- Ba₄NiBiO₈ (Cmmm), +4.5% [001] uniaxial strain, lateral dimensions fixed: PBEsol+DMFT largest lasting moment of a d shell in the paramagnet 0.710 μB, largest instantaneous moment of a d shell 1.333 μB, mass enhancement of the quasiparticles 3.199
- FeNi₂B (Pnma), (001)-plane biaxial strain: +0.5%: LDA density of states within about 0.4 eV of the Fermi level 0.812 states/eV per atom, spin polarisation near the Fermi level -47.97 %, largest spin moment on one atom 2.227 μB
- BaSrCrSnO₆ (F4̄3m), (001)-plane biaxial strain: -1.5%: r²SCAN volume 12.6 Å³/atom
- Cr₄Zn₂CO (P3̄m1): PBEsol (remark: not the ground state; doubtful) density 7.260 g/cm³, mean distance to the nearest neighbour 2.134 Å, lattice constant a 2.690 Å, lattice constant c 13.39 Å, mean distance from the O site to its 6 nearest neighbours 2.031 Å
- BaAu2HfTe4 (I222): PBEsol energy of formation -0.63 eV/atom
- KTaN₂ (Fd3̄m): r2SCAN+rVV10 volume 21.6 Å³/atom
- CaIrO3-type Al2O3 (Cmcm), at 6 GPa: r²SCAN volume 7.9 Å³/atom; vs measured: Al2O3 (R-3c) at ambient pressure: volume = 8.47 Å³/atom (diffraction)
- C₅H₆N₂O₅ (P1̄), at a pressure of 4 GPa: HSE06+D3 calculated smallest direct gap 3.647 eV